{"formula": "Rb₂YBiTe₄", "sg": "P2/m, #10", "xc": "PBEsol", "remark": "doubtful", "average electron effective mass [m_e]": 0.21}
{"formula": "Ti4MoCu3", "sg": "P4mm", "xc": "LDA", "remark": "doubtful: it includes the strain energy of another functional's geometry", "E_f [eV/atom]": 0.01}
{"formula": "MnP-type VS", "case": "+0.5% (001) biaxial strain", "xc": "PBEsol", "mean atomic volume [Å^3/atom]": 13.1, "experimental value": "unstrained VS (Pnma): volume 14.11 Å³/atom (diffraction)"}
{"formula": "SrCaNI", "sg": "P3̄m1, #164", "case": "-0.5% (0001) biaxial strain", "xc": "r²SCAN+SOC", "E(ε) − E(0) [meV/atom]": 0.482, "mean biaxial stress (tension positive) [GPa]": -0.627}
{"formula": "TiSn₂SSe₅", "sg": "P3m1, #156", "xc": "mBEEF", "remark": "doubtful: it includes the strain energy of another functional's geometry", "E_f [eV/atom]": -0.59}
{"formula": "LaZnAl", "sg": "Imm2, #44", "case": "+2% (001) biaxial strain", "xc": "TM", "D(E) averaged from about 0.2 eV below to about 0.2 eV above EF [states/eV per atom]": 0.482}
{"formula": "LaAgAs", "sg": "P6₃/mmc, #194", "xc": "optPBE-vdW", "remark": "without LO-TO splitting", "top zone-centre optical mode [1/cm]": 187}
{"formula": "LuSi₂NbO₈", "sg": "I4̄m2, #119", "xc": "r2SCAN", "remark": "doubtful: two programs disagree under PBEsol", "average electron effective mass [m_e]": 2.34}
{"formula": "stannite Cu₂ZnGeSe₄", "sg": "I4̄2m, #121", "case": "in the Cu₂ZnSnSe₄ lattice", "xc": "HSE06", "calculated direct band gap [eV]": 0.615, "experimental value": "unstrained Cu2ZnGeSe4 (I-4): band gap 1.38 eV (powder, diffuse reflectance)"}
{"formula": "BaCu2O2", "sg": "I41/amd", "case": "at 9 GPa", "xc": "PBEsol", "lowest optical phonon frequency at Γ (imaginary shown as negative) [1/cm]": 28.62}
{"formula": "BaPd2Zn", "sg": "R-3m", "xc": "r2SCAN", "basal-plane ρe-ph at 300 K [μΩ-cm]": 9.697, "ρc (phonon-limited, 300 K) [μΩ-cm]": 30.65, "electron-phonon coupling strength λ": 0.245, "mean free path of electrons at 300 K [nm]": 13.39}
{"formula": "ZrCu₂SiGe", "sg": "Cmcm, #63", "xc": "PBEsol", "remark": "doubtful: it relaxed to a cell whose proportions differ from the given one's by over 8%", "D(E) averaged from about 0.4 eV below to about 0.4 eV above EF [states/eV per atom]": 0.277, "arithmetic mean of the Voigt and Reuss shear moduli [GPa]": 58.67, "Hill-averaged Young's modulus [GPa]": 155.4, "ω_max(Γ) of the simulation cell [1/cm]": 450.1, "energy relative to the composition-weighted average of ZrCu₂Si₂ and ZrCu₂Ge₂ in their I4/mmm forms [meV/atom]": 4.627, "polycrystalline Poisson's ratio ν (Hill average)": 0.325}
{"formula": "Rb2KPdCl2F4", "sg": "I4/m", "xc": "r2SCAN", "mean atomic volume [Å^3/atom]": 22.4}
{"formula": "MgCd₃STe₃", "sg": "Pm, #6", "xc": "HSE06", "calculated VBM–CBM gap [eV]": 1.33}
{"formula": "NiO₂", "sg": "R3̄m, #166", "xc": "HSE06+D3", "lowest optical phonon frequency at Γ (imaginary shown as negative) [1/cm]": 575.5}
{"formula": "LaZrNO₂", "sg": "I2₁2₁2₁, #24", "xc": "PBEsol", "low-frequency dielectric constant": 49.3}
{"formula": "MgCu₂GeTe₃Se", "sg": "Cm, #8", "xc": "r²SCAN0", "calculated direct band gap [eV]": 1.940}
{"formula": "CaTi2O4-type MgAl₂O₄", "xc": "r²SCAN+D4", "lowest optical phonon frequency at Γ (imaginary shown as negative) [1/cm]": 119.2, "mean electronic dielectric constant ε∞": 3.082, "directionally averaged long-wavelength refractive index": 1.756, "experimental value": "MgAl2O4 (Fd-3m): electronic permittivity 2.96 (square of refractive index); MgAl2O4 (spinel, Fd-3m): refractive index 1.72 (visible light)"}
{"formula": "NdOs₂Al₂B", "sg": "P4/mmm, #123", "xc": "HSE06", "D(E) averaged from about 0.2 eV below to about 0.2 eV above EF [states/eV per atom]": 0.817, "DOS spin polarization near EF [%]": 61.75, "highest spin moment of any atom [μB]": 3.363}
{"formula": "Cu2O", "sg": "Pn-3m", "case": "+1% biaxial strain in the (110) plane", "xc": "r2SCAN", "remark": "without LO-TO splitting", "top zone-centre optical mode [1/cm]": 647, "experimental value": "unstrained Cu2O (cuprite, Pn-3m): highest zone-centre phonon 605 cm⁻¹ (single crystal, infrared reflectance with Kramers-Kronig transformation)"}
{"formula": "Fr₂MoAgI₆", "sg": "Fm3̄m, #225", "xc": "PBEsol", "polycrystalline Poisson's ratio ν (Hill average)": 0.331, "polycrystalline longitudinal sound velocity [km s⁻¹]": 2.517, "polycrystalline shear wave velocity [km s⁻¹]": 1.265, "Debye temperature (elastic) [K]": 125.6}
{"formula": "Sc₃In₃Al₂N₈", "sg": "P2/m, #10", "xc": "r2SCAN", "ω_max(Γ) of the simulation cell [1/cm]": 676.4}
{"formula": "Bi2WO6", "sg": "Aea2", "case": "-0.75% uniaxial strain along [010]", "xc": "PET-MAD-S 1.6 (machine-learned potential)", "E(ε) − E(0) [meV/atom]": 0.222, "uniaxial stress (tension positive) [GPa]": -0.680}
{"formula": "Ti₂Si₃", "sg": "P6₃/mmc, #194", "xc": "r2SCAN", "D(E) averaged from about 0.2 eV below to about 0.2 eV above EF [states/eV per atom]": 0.430}